Calculated properties

Hf3TiCr2Ir2 (I4mm) was studied in r2SCAN (remark: doubtful), where its density equals 13.55 g/cm³, its mean distance to the nearest neighbour equals 2.752 Å, its lattice constant a equals 4.511 Å, its lattice constant c equals 12.90 Å, its mean distance from Hf to its 14 nearest neighbours equals 2.962 Å and its mean distance from Ti to its 14 nearest neighbours equals 2.943 Å.
Ag substituting for Mo in A15 Mo3Si (Pm-3n) (1 in 24) was studied in mBEEF (remark: doubtful: the average over energy may be far from the value at the Fermi level itself, and can even change the other way), where its density of states within about 0.4 eV of the Fermi level equals 0.504 states/eV per atom.
Within PBEsol, InGa₄P₃NSb (Cm, monoclinic) (remark: doubtful: the cell and its end members may not have kept one structure) is found to have an energy of mixing from InGa4P4Sb and InGa4N4Sb in the Imm2 structure of 73.80 meV/atom.
A neutral antimony vacancy defect in Rh₂Sb (Pnma, orthorhombic) (24-atom supercell) was studied in SCAN, where its density of states within about 0.4 eV of the Fermi level equals 0.811 states/eV per atom.
Within r2SCAN, ordered BaSe₀.₂S₀.₆Te₀.₂ (Cm, monoclinic) is found to have a formation energy of -2.33 eV per atom.
Within r2SCAN+SOC, CaMgIn(100) surface (P4/nmm, tetragonal) (13.3 Å slab) is found to have a work function of 3.27 eV.
Platinum substituting for cobalt (12-fold site) in Co₂₁B₆Sn₂ (Fm3̄m, cubic) (1 of 21 replaced) was studied in LDA (remark: doubtful: it includes the strain energy of another functional's geometry), where its substitution energy equals 0.03 eV.
Within v2-sregTM, a neutral hydrogen interstitial in Rb₂P₃ (Fmmm, orthorhombic) (30-atom supercell) is found to have a calculated widest gap near the Fermi level of 0.224 eV and a calculated gap between filled and empty levels of 0.224 eV.
Within SevenNet-0 (machine-learned potential), a neutral gallium-on-arsenic antisite defect (site 2 of 6) in In₃Ga₄PAs₆ (P1, triclinic) (pure-element reservoirs, 28-atom supercell) is found to have a formation energy of 1.12 eV.
Within r2SCAN, Zr3Ir (Pm-3n) is found to have a volume of 19.7 Å³ per atom. In the lab, Zr3Ir (I-42m) shows a volume of 20.59 Å³/atom (diffraction).
The (001) surface of Ta3Mo (Pmma) (9.2 Å film) was studied in r2SCAN+SOC, where its surface energy equals 2.69 J/m².
Within PBEsol, zinc substituting for copper in Hf₂CuAs₄ (P4̄m2, tetragonal) (1 of 4 replaced) is found to have a density of states within about 0.4 eV of the Fermi level of 0.239 states/eV per atom.
Sulfur substituting for tellurium in Pd₃Te₄ (Fd3̄m, cubic) (3.12% S doping) was studied in r2SCAN, where its density of states within about 0.4 eV of the Fermi level equals 0.530 states/eV per atom.
Mn4FeNi5 (C2/m) was studied in HSEsol, where its calculated band gap equals 0.00 eV.
Within HSE12s, LaZnGe2 (Cmcm) is found to have a calculated band gap of 0.00 eV.
A neutral yttrium-on-barium antisite defect (site 2 of 2) in Ba₂LaYSe₄ (P2/m, monoclinic) (32-atom supercell) was studied in N12, where its density of states within about 0.4 eV of the Fermi level equals 0.720 states/eV per atom.
Within HSEsol, a (001)-cut slab of CsNaZnS₂ (around 8 Å in thickness, indices relative to the ordered structure's axes, outermost S exchanged for Te) is found to have a calculated band gap of 2.70 eV.
The (11-20) surface of Al3B2As5 (R3m) (7.5 Å film) was studied in HSE06, where its calculated smallest direct gap equals 1.657 eV.
Within WC, a neutral bismuth vacancy defect in Ca₄Bi₂Sb (I4̄2d, tetragonal) (28-atom supercell) is found to have a density of states within about 0.4 eV of the Fermi level of 0.373 states/eV per atom.
Bi substituting for S (next to 3 Pt) in Sn2PtS2Se4 (P3m1) (1 in 8) was studied in HSE06 (remark: doubtful: it includes the strain energy of another functional's geometry), where its substitution energy equals 0.63 eV.
Within MACE-MPA-0 (machine-learned potential), HfMoZr₄N₆ (Pm, monoclinic) is found to have a volume of 11.9 Å³ per atom.
V₂Pt₃Se₅Te₅ (Cm, monoclinic) was studied in HSE06+D3(BJ), where its calculated band gap equals 0.00 eV.
The (110) surface of YSO (Cmce) (10.2 Å film) was studied in HSE06, where its electron affinity equals 1.96 eV.
Silver substituting for copper in Hf₃Cu₂Al₇ (C2/m, monoclinic) (1 of 6 replaced) was studied in BEEF-vdW, where its density of states within about 0.4 eV of the Fermi level equals 0.364 states/eV per atom.
Within PBEsol, KMgSbBr₂Cl₄ (C2, monoclinic) is found to have a longitudinal speed of sound in a polycrystal of 2.781 km/s, a transverse speed of sound in a polycrystal of 1.386 km/s and an elastic Debye temperature of 147.7 K.
ordered Ga₀.₄Al₀.₆Sb(100) surface (I4̄m2, tetragonal) (6.5 Å slab) was studied in r2SCAN, where its ionization potential equals 5.01 eV.
Within HISS, the (100) surface of Ag8Sn3 (C2/m) (4.5 Å film) (remark: doubtful: it includes the strain energy of another functional's geometry) is found to have a surface energy of 0.83 J/m².
Within rev-vdW-DF2, IrBiSb(100) surface (P2₁/c, monoclinic) (12.2 Å slab) is found to have a work function of 4.59 eV.
Ga substituting for Zn in Ni4Cu3Zn (I4/mmm) (1 in 4) was studied in BEEF-vdW (remark: doubtful: it includes the strain energy of another functional's geometry), where its substitution energy equals -0.81 eV.
Antimony substituting for calcium in CaMnF₆ (Fm3̄m, cubic) (1 of 4 replaced) was studied in r2SCAN, where its mean distance from the doped site to its 6 nearest neighbours equals 1.896 Å.
Within HSE06, Th₂NAsO (P2/m, monoclinic) is found to have a calculated band gap of 1.24 eV.
Within rev-vdW-DF2, RuPt₂(001) surface (I4/mmm, tetragonal) (5.8 Å slab) (remark: doubtful: it includes the strain energy of another functional's geometry) is found to have a surface energy of 2.03 J/m².